Computed values

In experiments on Si (Fd-3m), the shear modulus is 64 GPa (300 K), the Young's modulus is 160 GPa (300 K, nominal value), the C11 is 165.7 GPa (single crystal, 293 K, ultrasonic), the C12 is 63.9 GPa (diamond, single crystal, pure) and the C44 is 79.6 GPa (diamond, single crystal, pure). At the DFT (LDA) level, Si shows a shear modulus (Hill average) of 62.92 GPa, a Young's modulus (Hill average) of 154.9 GPa, an elastic constant C11 of 159.8 GPa, an elastic constant C12 of 63.92 GPa and an elastic constant C44 of 75.49 GPa. At the DFT-PBE level, PbSi3Ge4 (Amm2) shows a volume of 24.5 Å³ per atom. At the PBE+D3(BJ) level, Te3O4 (Pmmm) (at 8 GPa) shows a lattice constant a of 5.333 Å, a lattice constant b of 6.015 Å, a lattice constant c of 8.243 Å, a density of 5.612 g/cm³, a mean distance to the nearest neighbour of 2.055 Å and a shortest distance from Te to its first shell of neighbours of 1.969 Å. According to SevenNet-0 (machine-learned potential), Sc7AlN8 (C2/m) has a shear modulus (Hill average) of 106.1 GPa, a Young's modulus (Hill average) of 268.8 GPa, a Poisson's ratio (Hill average) of 0.267, a longitudinal speed of sound in a polycrystal of 8.864 km/s, a transverse speed of sound in a polycrystal of 4.998 km/s and an elastic Debye temperature of 742.3 K. At the DFT-PBE level, CaMgHf2P4 (P4/mmm) shows an elastic constant C33 of 237.6 GPa, an elastic constant C44 of 47.50 GPa, a Poisson's ratio (Hill average) of 0.244, a longitudinal speed of sound in a polycrystal of 5.521 km/s, a transverse speed of sound in a polycrystal of 3.211 km/s and an elastic Debye temperature of 394.8 K. According to DFT-PBEsol, Al3PSb2 (P3m1) has a volume of 26.2 Å³ per atom. According to MACE-MPA-0 (machine-learned potential), NaScMn4As4 (C2/m) has a formation energy of -0.39 eV per atom. As measured, unstrained BP (zinc blende, F-43m) has a highest zone-centre phonon of 794 cm⁻¹ (300 K, Raman scattering). At the DFT-PBE level, wurtzite BP (+1.5% uniaxial deformation along [11-20]) (remark: without LO-TO splitting) shows a highest zone-center phonon frequency of 791 cm⁻¹. According to WC, TaCoAl10 (R-3) has a density of states within about 0.4 eV of the Fermi level of 0.352 states/eV per atom. According to DFT-PBE, In3P2As (P3m1) has a volume of 27.5 Å³ per atom. At the DFT-PBE level, HfSiC2 (P3m1) shows a volume of 13.4 Å³ per atom. At the DFT (LDA) level, GeSi2 (I-4m2) shows a lowest optical phonon at the zone centre (negative if imaginary) of 94.23 cm⁻¹. At the DFT (r2SCAN) level, Ba2TiTaO6 (P4/mmm) shows a formation energy of -3.32 eV per atom. According to DFT-PBEsol, Pb2SeTe (P4/mmm) has a volume of 31.1 Å³ per atom. According to DFT-PBE, BeAu4Se6 (R-3m) has a formation energy of -0.08 eV per atom. Measurements on unstrained ZrN (Fm-3m) find a band gap of 0 eV (a metal, no gap). According to PBEsol+SOC, ZrN (P6_3/mmc) (-0.5% uniaxial deformation along [0001]) has a theoretical band gap of 0.00 eV. According to DFT (LDA), rutile-type RuO2 has a density of states within about 0.2 eV of the Fermi level of 0.564 states/eV per atom. At the r²SCAN+D4 level, In3GaTe2Se2 (P3m1) (+1.6% uniaxial deformation along [11-20]) (remark: doubtful: the gap is so narrow that the bands may be crossed or inverted) shows a theoretical band gap of 0.13 eV. At the PBE+D3(BJ) level, VSSe (P-6m2) (on the lattice of NbSSe) shows a density of states within about 0.2 eV of the Fermi level of 0.495 states/eV per atom, a spin polarisation near the Fermi level of -55.32 % and a largest spin moment on one atom of 0.920 μB. According to DFT-PBEsol, YAlO3 (R32) (remark: doubtful) has a hole mass (harmonic mean over directions) of 1.652 m_e. At the LAK level, MoVF6Cl2 (Fm-3m) (remark: not the ground state) shows a net magnetic moment of 0.43 μB per atom. Experiment gives BaTiO3 (Pm-3m) a band gap of 3.41 eV (thermal gap from high-temperature equilibrium conductivity (above 600 C), conductivity minimum vs PO2). At the BLYP level, cubic BaTiO3 (Pm-3m) shows a theoretical band gap of 1.63 eV. According to PW91, W3Mo4 (R3m) (+1.5% uniaxial deformation along [0001]) has a density of states within about 0.2 eV of the Fermi level of 0.535 states/eV per atom. At the vdW-DF-cx level, GaAlAs2 (Cm) shows a theoretical band gap of 0.91 eV.